DFT results

Crystal & Symmetry & Case & Functional & Remark & Highest Γ-point phonon frequency [1/cm] & experimental value \\
\hline
RhZnSi$_2$ & P4/nmm & - & HSE06 & without LO-TO splitting & 459 & - \\
CaC$_2$ (calcium carbide) & I4/mmm & +3% biaxial strain parallel to (001) & PBEsol & without LO-TO splitting & 1865 & unstrained CaC2 (I4/mmm): highest zone-centre phonon = 1858 cm⁻¹ (Raman) \\